| Compound | Symmetry | System | Theory | Remark | Result | measured |
|---|---|---|---|---|---|---|
| copper(III) oxide(010) slab | Fdd2 | 11.9 Å film | HISS | - | CBM depth below vacuum 6.53 eV | - |
| BaY3Ru intermetallic | Pmma | (001)-oriented surface, 13.3 Å film | BLYP | - | workfunction 0.92 eV | - |
| HgZn2S3 (mercury zinc sulfide) | Cmc2_1 | (010)-oriented surface, 10.2 Å film | HSE06 hybrid DFT | - | surface energy γ 0.40 J/m² | - |
| In8Se (indium selenide) | I4/mmm | - | r2SCAN meta-GGA | - | theoretical band-gap energy 0.00 eV | - |
| La3Y2Au3 intermetallic | Immm | - | PET-OMAD-S (machine-learned potential) | - | B0 58 GPa | - |
| HfZr5N6 (hafnium zirconium nitride) | P-6m2 | neutral V_Hf defect, 48-atom cell | N12 | - | DOS within ~0.4 eV of EF 0.274 states/eV per atom | - |
| Sc4Ga3Si (scandium gallium silicide) | Pmm2 | Sb_Si defect, 1 in 4 | r²SCAN+SOC | doubtful: it includes the strain energy of another functional's geometry | substitution energy -0.04 eV | - |
| CrPO5 | P4/n | - | r²SCAN+rVV10 | - | volume 10.9 Å³/atom | - |
| CdP2 | Pna21 | - | HSE06 hybrid DFT | - | volume 23.4 Å³/atom | volume = 23.07 Å³/atom (diffraction) |
| TaMoB (tantalum molybdenum boride) | Cmcm | (001)-oriented surface, 7.9 Å film | r2SCAN meta-GGA | - | surface energy γ 3.70 J/m² | - |
| thortveitite-type scandium disilicate | - | K_Sc defect, 1 in 6 | N12 | - | net spin magnetisation per cell 2 μ_B; maximum local spin moment 0.254 μ_B | - |
| SrIn2Bi intermetallic | - | (100) film, about 10 Å thick (on the ordered crystal's own axes) | r2SCAN meta-GGA | - | theoretical band-gap energy 0.00 eV | - |
| NbFeGe (niobium iron germanide) | Pnma | (100)-oriented surface, 12.5 Å film | r2SCAN meta-GGA | - | mean nearest-neighbour distance 2.406 Å; vertical distance between the film's topmost and bottommost nuclei 12.64 Å; shortest interatomic contact 2.275 Å | - |
| TlCuZrSe3 (thallium copper zirconium selenide) | Cmcm | neutral V_Se defect (4-fold site), 36-atom cell | r2SCAN meta-GGA | - | average outward displacement of the defect's nearest neighbors -0.265 Å; maximum host-atom displacement 0.730 Å | - |
| Ga3AlN2P2 | R3m | C_N defect (next to 4 Ga), 25% C | rMGGAC | - | DOS within ~0.4 eV of EF 0.143 states/eV per atom | - |
| ZrTe | P-6m2 | Hf substituting for Zr, 1 in 18 | r2SCAN meta-GGA | - | DOS within ~0.4 eV of EF 0.220 states/eV per atom | - |
| Sr3NbTi2O9 | P-3m1 | S substituting for O (next to 2 Ti), 1 in 27 | HSE06 hybrid DFT | - | DOS within ~0.4 eV of EF 0.170 states/eV per atom | - |
| WAl5 intermetallic | P6_322 | Lu_W defect, 1 in 8 | DFT-LDA | - | DOS within ~0.4 eV of EF 0.260 states/eV per atom | - |
| ZnB2CrO6 | R-3 | neutral V_Zn defect, 40-atom cell, from the pure elements | DFT (PBEsol) | - | formation energy E_f 4.01 eV | - |
| HMnOCl | Cmc2_1 | neutral Mn_Cl defect, 32-atom cell | HSE06 hybrid DFT | - | theoretical widest gap in the density of states around EF 1.069 eV; theoretical HOMO-LUMO gap 1.069 eV; net spin magnetisation per cell 4 μ_B; maximum local spin moment 4.468 μ_B | - |
| Cr3Si-type trimolybdenum silicide | - | Rh_Si defect, 1 in 8 | HSEsol | - | DOS within ~0.4 eV of EF 0.404 states/eV per atom | - |
| InF3 | R-3c | Mg substituting for In, under -1.5% of biaxial strain in the (0001) plane, 1 in 8 | LAK | - | theoretical widest gap in the density of states around EF 5.283 eV; theoretical HOMO-LUMO gap 0.000 eV | undoped InF3 (R-3c): band gap = 8.2 eV |
| MgBeSnPbP4 | I-4 | - | HSE06 hybrid DFT | - | formation energy from the elements -0.20 eV atom⁻¹ | - |
| Cs2TlSb (cesium thallium antimonide) | Imm2 | Si_Sb defect, 1 in 9 | r2SCAN meta-GGA | - | substitution energy 2.09 eV | - |
| LiSnBr3 | R3c | (11-20) surface, 14.4 Å film | HISS | - | IP 7.15 eV | - |
| Ti2PtAgAl2 intermetallic | P-6m2 | (11-20)-oriented surface, 8.8 Å film | MVS | - | DOS within ~0.2 eV of EF 0.926 states/eV per atom | - |
| magnesium boron nitride | P6_3/m | - | PET-OMat-S (machine-learned potential) | - | lowest zone-center optical phonon frequency (negative if imaginary) 215.3 cm⁻¹ | - |
| PdGa3Sn intermetallic | P2_1/m | (010)-oriented surface, 3.9 Å film | r2SCAN meta-GGA | - | DOS within ~0.2 eV of EF 0.333 states/eV per atom | - |
| W2TiMoTe8 (tungsten titanium molybdenum telluride) | P3m1 | Sb_Te defect (site 8 of 8), 1 in 24 | HSE06 hybrid DFT | - | DOS within ~0.4 eV of EF 0.208 states/eV per atom | - |
| CdZn3Te4 (cadmium zinc telluride) | R3m | (11-20)-oriented surface, 6.5 Å film | HSE06 hybrid DFT | - | theoretical band-gap energy 2.45 eV | - |
| Sr2In3Bi2 intermetallic | C2/m | (100)-oriented surface, 11.2 Å film | HSE12+SOC | - | theoretical band-gap energy 0.00 eV | - |
| Ru2Al3 intermetallic | I4/mmm | W_Ru defect, 1 in 10 | r2SCAN meta-GGA | - | lattice parameter a 3.092 Å; length of lattice vector c 14.37 Å; mean distance between the dopant and its 14 nearest neighbours 2.830 Å; ΔV_atom/V_atom 1.650 % | - |